First-principles data

We ran GW (G0W0@r2SCAN) on orthorhombic scandium(III) selenide in Fddd, orthorhombic (start: r²SCAN) and found that its calculated electronic band gap is 1.95 eV. As measured, it has a band gap of 2.13 eV.
We ran DFT (r2SCAN) on the (0001) face of trigonal ReTi<sub>2</sub> in P-3m1, trigonal and found that its surface energy is 2.37 J m⁻².
We ran r2SCAN+rVV10 on monoclinic KSbS<sub>2</sub> in P2<sub>1</sub>/c, monoclinic and found that its total magnetic moment per atom is 0.00 μB/atom.
When tetragonal SnMgRb<sub>2</sub>Te<sub>4</sub> in I-42m, tetragonal is calculated with hybrid DFT (HSE06), the calculated smallest direct band-gap energy E<sub>g</sub>,dir is 1.97 eV.
When monoclinic Al<sub>7</sub>BN<sub>8</sub> in Cm, monoclinic is calculated with hybrid DFT (HSE06), the V/N is 9.8 Å³ per atom.
When the (11-1) face of X2-yttrium orthosilicate is calculated with DFT (r2SCAN), the surface energy is 1.28 J m⁻².
When the (116) face of tetragonal BiGa<sub>2</sub>As in I-42d, tetragonal is calculated with r2SCAN+rVV10, the surface energy is 0.74 J m⁻².
When hexagonal Pr₅CuBi₃ in P6₃/mcm is calculated with r2SCAN+rVV10 (remark: 4f moments left out), the largest atom-resolved magnetic moment is 0.18 Bohr magnetons, the magnetisation μ<sub>0M</sub> is 0.04 T, the absolute value of the spin polarization at E<sub>F</sub> is 10 % and the FM stabilisation energy against the most favourable competing order is 10 meV per magnetic atom.
When tetragonal BaLi<sub>2</sub>GeSe<sub>4</sub> in I-42m, tetragonal is calculated with hybrid DFT (HSE06), the calculated electronic band gap is 2.30 eV. As measured, it has a band gap of 2.4 eV (powder).
We ran r2SCAN+rVV10 on hexagonal scandium oxysulfide in P6<sub>3</sub>/mmc, hexagonal and found that its total magnetic moment per atom is 0.00 μB/atom.
We ran r2SCAN+U with independent particles and r2SCAN+U's gap on orthorhombic V<sub>2</sub>MgO<sub>5</sub> in Cmcm, orthorhombic and found that its IPA optical dielectric constant is 4.15, its linear absorption coefficient at a wavelength of 589 nm is 0.00 per μm and its photovoltaic efficiency limit for an absorber thickness of 30 nm is 2.1 %.
We ran r2SCAN, from the optical spectrum on cubic Cu<sub>7</sub>Ni in Fm-3m, cubic and found that its Drude plasma frequency is 6.33 eV.
We ran DFT (r2SCAN) on the (01-18) surface of Sc4SiTe3 in R-3m and found that its WF is 3.47 eV.
When monoclinic Ga<sub>2</sub>Ge<sub>2</sub>O<sub>7</sub> in C2/c, monoclinic is calculated with r2SCAN+rVV10, the maximum acousto-optical figure of merit n⁶p²/(ρv³) for longitudinal sound waves is 1.66 10⁻¹⁵ s³/kg, the maximum Brillouin figure of merit n⁷p²/(ρv) is 48.6 10⁻⁹ m² s/kg, the pressure derivative of the average refractive index (dn/dP) is 2.14 10⁻³ per GPa and the maximum stress-optic coefficient is 5.60 per TPa.
We ran DFT (r2SCAN) on rhombohedral Hf<sub>2</sub>Y<sub>2</sub>N<sub>3</sub> in R-3m, rhombohedral and found that its formation enthalpy is -1.68 eV atom⁻¹.
We ran DFT (r2SCAN) on rhombohedral Sn<sub>4</sub>InTe<sub>5</sub> in R-3m, rhombohedral and found that its total magnetic moment per atom is 0.00 μB/atom.